{"compound": "Ba2NiRhZn6", "space_group": "R-3m", "method": "DFT (r2SCAN)", "unscreened plasma frequency [eV]": 2.61, "√⟨v_F²⟩ [×10⁵ m/s]": 3.91, "figure of merit ρ_0λ [×10⁻¹⁶ Ω m²]": 30.2, "lowest plasma frequency ω_p [eV]": 2.22, "highest plasma frequency ω_p in any direction [eV]": 3.25, "figure of merit ρλ along the optimal transport axis [×10⁻¹⁶ Ω m²]": 20.7}
{"compound": "Y3WAl3Ge2", "space_group": "P-62m", "method": "DFT (r2SCAN)", "unscreened plasma frequency [eV]": 1.88, "√⟨v_F²⟩ [×10⁵ m/s]": 2.87, "figure of merit ρ_0λ [×10⁻¹⁶ Ω m²]": 41.6, "lowest plasma frequency ω_p [eV]": 1.51, "highest plasma frequency ω_p in any direction [eV]": 2.47, "figure of merit ρλ along the optimal transport axis [×10⁻¹⁶ Ω m²]": 23.6}
{"compound": "Sc3NiC4", "space_group": "Immm", "method": "DFT (r2SCAN)", "unscreened plasma frequency [eV]": 2.63, "√⟨v_F²⟩ [×10⁵ m/s]": 3.71, "figure of merit ρ_0λ [×10⁻¹⁶ Ω m²]": 28.0, "lowest plasma frequency ω_p [eV]": 1.62, "highest plasma frequency ω_p in any direction [eV]": 3.33, "figure of merit ρλ along the optimal transport axis [×10⁻¹⁶ Ω m²]": 18.9}
{"compound": "SrCa6La", "space_group": "C2/m", "method": "DFT (r2SCAN)", "unscreened plasma frequency [eV]": 1.25, "√⟨v_F²⟩ [×10⁵ m/s]": 1.75, "figure of merit ρ_0λ [×10⁻¹⁶ Ω m²]": 59.8, "lowest plasma frequency ω_p [eV]": 1.16, "highest plasma frequency ω_p in any direction [eV]": 1.32, "figure of merit ρλ along the optimal transport axis [×10⁻¹⁶ Ω m²]": 54.0}
{"compound": "Sc4CoPt3", "space_group": "I4/mmm", "method": "DFT (r2SCAN)", "unscreened plasma frequency [eV]": 4.62, "√⟨v_F²⟩ [×10⁵ m/s]": 5.21, "figure of merit ρ_0λ [×10⁻¹⁶ Ω m²]": 13.0, "lowest plasma frequency ω_p [eV]": 4.35, "highest plasma frequency ω_p in any direction [eV]": 4.74, "figure of merit ρλ along the optimal transport axis [×10⁻¹⁶ Ω m²]": 13.0}
{"compound": "Y3Ag2Si3", "space_group": "Cmcm", "method": "DFT (r2SCAN)", "unscreened plasma frequency [eV]": 2.37, "√⟨v_F²⟩ [×10⁵ m/s]": 4.46, "figure of merit ρ_0λ [×10⁻¹⁶ Ω m²]": 42.6, "lowest plasma frequency ω_p [eV]": 1.75, "highest plasma frequency ω_p in any direction [eV]": 2.80, "figure of merit ρλ along the optimal transport axis [×10⁻¹⁶ Ω m²]": 33.0}
{"compound": "ordered Zr0.25Ti0.75V2", "space_group": "Cm", "method": "DFT (r2SCAN)", "unscreened plasma frequency [eV]": 1.27, "√⟨v_F²⟩ [×10⁵ m/s]": 0.78, "figure of merit ρ_0λ [×10⁻¹⁶ Ω m²]": 25.9, "lowest plasma frequency ω_p [eV]": 1.06, "highest plasma frequency ω_p in any direction [eV]": 1.60, "figure of merit ρλ along the optimal transport axis [×10⁻¹⁶ Ω m²]": 17.7}
{"compound": "Ta2IrSi2", "space_group": "C2/m", "method": "DFT (r2SCAN)", "unscreened plasma frequency [eV]": 2.60, "√⟨v_F²⟩ [×10⁵ m/s]": 3.80, "figure of merit ρ_0λ [×10⁻¹⁶ Ω m²]": 29.6, "lowest plasma frequency ω_p [eV]": 2.41, "highest plasma frequency ω_p in any direction [eV]": 2.77, "figure of merit ρλ along the optimal transport axis [×10⁻¹⁶ Ω m²]": 26.7}
{"compound": "La2AgAu4Ga3", "space_group": "P-4m2", "method": "DFT (r2SCAN)", "unscreened plasma frequency [eV]": 4.14, "√⟨v_F²⟩ [×10⁵ m/s]": 5.27, "figure of merit ρ_0λ [×10⁻¹⁶ Ω m²]": 16.9, "lowest plasma frequency ω_p [eV]": 3.06, "highest plasma frequency ω_p in any direction [eV]": 4.58, "figure of merit ρλ along the optimal transport axis [×10⁻¹⁶ Ω m²]": 13.8}
{"compound": "Rb3InNp3S8", "space_group": "R-3m", "method": "r²SCAN+rVV10", "unscreened plasma frequency [eV]": 0.93, "√⟨v_F²⟩ [×10⁵ m/s]": 2.19, "figure of merit ρ_0λ [×10⁻¹⁶ Ω m²]": 125, "lowest plasma frequency ω_p [eV]": 0.04, "highest plasma frequency ω_p in any direction [eV]": 1.14, "figure of merit ρλ along the optimal transport axis [×10⁻¹⁶ Ω m²]": 83.5}
{"compound": "AuSn2Bi", "space_group": "R3m", "method": "r²SCAN+rVV10", "unscreened plasma frequency [eV]": 7.48, "√⟨v_F²⟩ [×10⁵ m/s]": 10.3, "figure of merit ρ_0λ [×10⁻¹⁶ Ω m²]": 9.74, "lowest plasma frequency ω_p [eV]": 6.36, "highest plasma frequency ω_p in any direction [eV]": 9.33, "figure of merit ρλ along the optimal transport axis [×10⁻¹⁶ Ω m²]": 6.38}
{"compound": "La2AgZn3Sn4", "space_group": "P-4m2", "method": "DFT (r2SCAN)", "unscreened plasma frequency [eV]": 4.15, "√⟨v_F²⟩ [×10⁵ m/s]": 7.68, "figure of merit ρ_0λ [×10⁻¹⁶ Ω m²]": 27.0, "lowest plasma frequency ω_p [eV]": 1.59, "highest plasma frequency ω_p in any direction [eV]": 4.95, "figure of merit ρλ along the optimal transport axis [×10⁻¹⁶ Ω m²]": 19.8}
{"compound": "BaPtBi", "space_group": "P-6m2", "method": "r²SCAN+rVV10", "unscreened plasma frequency [eV]": 3.97, "√⟨v_F²⟩ [×10⁵ m/s]": 5.37, "figure of merit ρ_0λ [×10⁻¹⁶ Ω m²]": 18.5, "lowest plasma frequency ω_p [eV]": 2.33, "highest plasma frequency ω_p in any direction [eV]": 4.58, "figure of merit ρλ along the optimal transport axis [×10⁻¹⁶ Ω m²]": 15.2}
{"compound": "SrRuO3", "space_group": "R-3c", "method": "DFT (r2SCAN)", "unscreened plasma frequency [eV]": 2.95, "√⟨v_F²⟩ [×10⁵ m/s]": 4.27, "figure of merit ρ_0λ [×10⁻¹⁶ Ω m²]": 25.0, "lowest plasma frequency ω_p [eV]": 2.94, "highest plasma frequency ω_p in any direction [eV]": 2.97, "figure of merit ρλ along the optimal transport axis [×10⁻¹⁶ Ω m²]": 24.8, "experimental value": "SrRuO3 (Pnma): plasma energy 3.41 eV (film, Drude-Lorentz fit to ellipsometry)"}
{"compound": "CoNiCu2", "space_group": "R3m", "method": "DFT (r2SCAN)", "unscreened plasma frequency [eV]": 6.85, "√⟨v_F²⟩ [×10⁵ m/s]": 5.93, "figure of merit ρ_0λ [×10⁻¹⁶ Ω m²]": 7.49, "lowest plasma frequency ω_p [eV]": 6.00, "highest plasma frequency ω_p in any direction [eV]": 7.23, "figure of merit ρλ along the optimal transport axis [×10⁻¹⁶ Ω m²]": 6.27}
{"compound": "LaAl8", "space_group": "I4/mmm", "method": "DFT (r2SCAN)", "unscreened plasma frequency [eV]": 6.39, "√⟨v_F²⟩ [×10⁵ m/s]": 8.59, "figure of merit ρ_0λ [×10⁻¹⁶ Ω m²]": 11.1, "lowest plasma frequency ω_p [eV]": 6.18, "highest plasma frequency ω_p in any direction [eV]": 6.81, "figure of merit ρλ along the optimal transport axis [×10⁻¹⁶ Ω m²]": 10.5}